BaPrMn2O6 (P4/mmm): theory against experiment

Lattice constant c
- calculated, PBE+U: 7.885 Å
- experiment: 7.754 Å (295 K, powder X-ray diffraction)

Lattice constant a
- calculated, PBE+U: 3.943 Å
- experiment: 3.904 Å (295 K, powder X-ray diffraction)
- experiment: 3.889 Å (single crystal, 295 K, single-crystal neutron diffraction)